Calculated properties

SrPb2Te3 (P-3m1, No. 164) | r2SCAN | harmonic mean of the directional hole effective masses 0.267 m0
MgCdSn2O6 (R3, No. 146) | mBJ | harmonic mean of the directional hole effective masses 2.523 m0
Li3YAs2 (P-3m1, No. 164), at the lattice parameters of Li3AcAs2 | PBEsol | harmonic mean of the directional hole effective masses 0.279 m0
orthorhombic CsPbBr3 (Pnma), -1% biaxial strain in the (010) plane | PBEsol | harmonic mean of the directional hole effective masses 1.341 m0 | energy relative to the unstrained structure 0.591 meV atom⁻¹ | average in-plane stress (σxx + σyy)/2 (tensile > 0) -0.236 GPa [measured: unstrained CsPbBr3 (Pnma): hole mass 0.24 m_e (single crystal, angle-resolved photoelectron spectroscopy)]
Sr4PbSe5 (I4/mmm, No. 139) | PBEsol | harmonic mean of the directional hole effective masses 0.208 m0
Na4CdAs2 (R-3m), +1.2% biaxial strain in the (0001) plane | TASK | harmonic mean of the directional hole effective masses 1.000 m0
InAlSb2 (R3m, No. 160), -1% equibiaxial strain in (0001) | LDA (remark: doubtful: the gap is so narrow that the bands may be inverted) | harmonic mean of the directional hole effective masses 0.048 m0
fcc Xe (Fm-3m, No. 225) | r²SCAN+D3(BJ) | harmonic mean of the directional hole effective masses 1.523 m0
NbF5 (P4/n, No. 85), 6 GPa | LAK (remark: doubtful) | harmonic mean of the directional hole effective masses 5.197 m0
Rb2SnH5F (I4mm), +0.75% uniaxial strain along [100] | PBEsol | harmonic mean of the directional hole effective masses 0.962 m0 | median of the optical transition energies 7.087 eV | energy relative to the unstrained structure 0.019 meV atom⁻¹ | uniaxial stress (tension positive) 0.154 GPa
C20H20S2 (P-1, No. 2), 0.5 GPa | r²SCAN+D3(BJ) (remark: doubtful) | harmonic mean of the directional hole effective masses 2.756 m0
ZnNbVO6 (Cm, No. 8), [100] axis strained uniaxially by +1% | r2SCAN | harmonic mean of the directional hole effective masses 1.609 m0 | energy relative to the unstrained structure 0.411 meV atom⁻¹ | uniaxial stress (tension positive) 1.320 GPa